| Compound | Space group | Theory | Result | lab value |
|---|---|---|---|---|
| Th3Al2 | #127 | r2SCAN meta-GGA | mean atomic volume 28.1 Å³/atom | - |
| NaAl(CO3)2 | #15 | r²SCAN+rVV10 | B0 90 GPa | - |
| Rb2SbBrCl4 | Cm | HSE06 hybrid DFT | calculated Eg^dir 4.18 eV | - |
| K2SiF6 | P-3m1 | HSE06 hybrid DFT | calculated bandgap energy 10.01 eV | K2SiF6 (Fm-3m): optical gap = 9.6 eV (powder, 7.3 K, exciton peak in synchrotron VUV luminescence excitation spectrum) |
| Ca2Fe3Sb2O12 | C2/m | r²SCAN+U | largest site-resolved magnetic moment 3.95 μ_B; saturation magnetic polarisation Js 0.00 T; energy advantage of parallel spin alignment over the best alternative arrangement -5 meV per magnetic atom | - |
| BaMn2O4 | #11 | r²SCAN+U+rVV10 | mean atomic volume 13.8 Å³/atom | - |
| Mn5FeOsIr3 | I41md | r2SCAN meta-GGA | mean atomic volume 13.5 Å³/atom | - |
| chromium(II) iodide | #58 | r²SCAN+U+rVV10 | mean atomic volume 33.8 Å³/atom | CrI2 (Cmc21): volume = 33.43 Å³/atom (diffraction) |